Computed values

| formula | space group | system | method | remark | result | expt. |
|---|---|---|---|---|---|---|
| Au₂CdPbS₂Se₂ | Fmm2, #42 | - | r²SCAN+D3(BJ) | doubtful: it includes the strain energy of another functional's geometry | ΔHf -0.20 eV/atom | - |
| LaRhTe | F4̄3m, #216 | - | r²SCAN | - | atomic volume 25.5 Å3/atom | - |
| Sc₄In₂C | I4/mmm, #139 | - | r²SCAN+rVV10 | - | atomic volume 21.2 Å3/atom | - |
| diiron silicide | P3̄m1, #164 | -0.5% biaxial strain in the (0001) plane | PBEsol | - | magnetic moment per atom 0.67 μB/atom | - |
| Cd₄MgZnSe₅Te | Cm, #8 | - | PBEsol | - | theoretical E_gap 0.66 eV | - |
| CsClF₂ | R3̄m, #166 | - | PET-MAD-S 1.6 (machine-learned potential) | - | lowest zone-center optical phonon frequency (negative if imaginary) 45.00 1/cm | - |
| NiSnF₆ | R3̄, #148 | - | MACE-MPA-0 (machine-learned potential) | - | atomic volume 13.8 Å3/atom | volume = 13.18 Å³/atom (diffraction) |
| Rb2MnF4 | I4/mmm | - | r²SCAN+rVV10 | doubtful: it includes the strain energy of another functional's geometry | ΔHf -3.02 eV/atom | - |
| NaCl-type calcium telluride | - | -3.6% biaxial strain in the (001) plane, other dimensions held | PBEsol | - | average distance from each atom to its closest neighbor 3.036 angstrom; smallest first-neighbour distance of tellurium 3.036 angstrom; largest Te–ligand distance in the first coordination shell 3.150 angstrom | - |
| SrCdSn2O6 | R3 | - | MACE-MPA-0 (machine-learned potential) | - | atomic volume 14.4 Å3/atom | - |
| CaCuAl | P4/nmm, #129 | - | PBEsol | without LO-TO splitting | highest Γ-point phonon frequency 299 1/cm | - |
| Cu3Au-type PdAu₃ | - | - | LDA+SOC | doubtful: it includes the strain energy of another functional's geometry | ΔHf -0.05 eV/atom | PdAu3 (alloy, Fm-3m): formation enthalpy = -32 kJ/mol, or -0.082 eV/atom (298 K, direct reaction calorimetry) |